crystal & space group & case & experiment & method & remark & result \\
\hline
monoclinic Ca2 Ga1 Pd2 Sn3 & Cm & at a pressure of 0.5 GPa & - & vdW-DF-cx & - & mean density of states in a window of roughly ±0.2 eV centred on E$_{F}$ 0.369 states/eV per atom \\
BaSc2SnO6 & P4/mmm & on the lattice of BaAl2SnO6 & - & DFT-PBEsol & - & mean density of states in a window of roughly ±0.2 eV centred on E$_{F}$ 0.379 states/eV per atom \\
hexagonal P1 Sc1 & P$\bar{6}$m2 & +1.5% strain applied along the [11$\bar{2}$0] axis & - & WC & - & mean density of states in a window of roughly ±0.2 eV centred on E$_{F}$ 0.166 states/eV per atom; average electron speed at the Fermi level 3.989 10⁵ m/s \\
tetragonal Li5 Ni1 Ti2 & I4/mmm & at the lattice parameters of Ti$_{2}$NiZn$_{5}$ & - & r2SCAN-L & - & mean density of states in a window of roughly ±0.2 eV centred on E$_{F}$ 0.988 states/eV per atom \\
monoclinic Cu1 O6 Sr2 W1 & C2/m & - & Cu1 O6 Sr2 W1 (I4/m): ordered moment 0.57 μB (for Cu, 3 K, high-flux neutron powder diffraction) & DFT (LDA) & doubtful: the run may have ended in a false, metastable or unconverged electronic or spin state & mean density of states in a window of roughly ±0.2 eV centred on E$_{F}$ 0.308 states/eV per atom; max. atomic spin moment m$_{s}$ 0.000 μB \\
monoclinic La4 Mo1 Sb1 Se2 & P2/m & - & - & AM05 & - & mean density of states in a window of roughly ±0.2 eV centred on E$_{F}$ 0.675 states/eV per atom; near-E$_{F}$ spin polarization -62.90 %; max. atomic spin moment m$_{s}$ 0.817 μB \\
tetragonal Mn2 Pd1 Zr3 & P4/mmm & - & - & DFT (r2SCAN) & doubtful: the average over energy may be far from the value at the Fermi level itself, and can even change the other way & mean density of states in a window of roughly ±0.2 eV centred on E$_{F}$ 0.356 states/eV per atom \\
cubic Pd1 Se1 & Fm$\bar{3}$m & - & - & hybrid DFT (HSE06) & - & mean density of states in a window of roughly ±0.2 eV centred on E$_{F}$ 0.467 states/eV per atom; average electron speed at the Fermi level 11.08 10⁵ m/s \\
Rh2AuGe & Fm-3m & - & - & DFT (r2SCAN) & - & mean density of states in a window of roughly ±0.2 eV centred on E$_{F}$ 0.533 states/eV per atom; average electron speed at the Fermi level 4.043 10⁵ m/s \\
Au2In3Sb2 & Fmm2 & - & - & N12 & - & mean density of states in a window of roughly ±0.2 eV centred on E$_{F}$ 0.424 states/eV per atom \\
cubic In1 Pt7 & Fm$\bar{3}$m & at the lattice parameters of Hg$_{7}$In & - & optB88-vdW & - & mean density of states in a window of roughly ±0.2 eV centred on E$_{F}$ 2.527 states/eV per atom \\
tetragonal Sn1 Ti6 Zn1 & P4/mmm & - & - & SOGGA & - & mean density of states in a window of roughly ±0.2 eV centred on E$_{F}$ 1.071 states/eV per atom \\
Y3ZrO & Pm-3m & - & - & r2SCAN+SOC & - & mean density of states in a window of roughly ±0.2 eV centred on E$_{F}$ 1.219 states/eV per atom \\
monoclinic C3 Nb2 Ta2 Ti2 & C2/m & under biaxial strain of -0.75% in the (001) plane & - & rev-vdW-DF2 & - & mean density of states in a window of roughly ±0.2 eV centred on E$_{F}$ 0.473 states/eV per atom; elastic strain energy 1.591 meV atom⁻¹; average in-plane normal stress (+ tensile, − compressive) -2.867 GPa \\
tetragonal Au1 Co1 Sn1 & I4/mmm & at a pressure of 3 GPa & - & DFT (r2SCAN) & - & mean density of states in a window of roughly ±0.2 eV centred on E$_{F}$ 0.681 states/eV per atom \\
monoclinic As1 Bi1 Fe2 N1 Sr2 & Cm & - & - & hybrid DFT (HSE06) & - & mean density of states in a window of roughly ±0.2 eV centred on E$_{F}$ 0.138 states/eV per atom; near-E$_{F}$ spin polarization 25.15 %; max. atomic spin moment m$_{s}$ 2.931 μB \\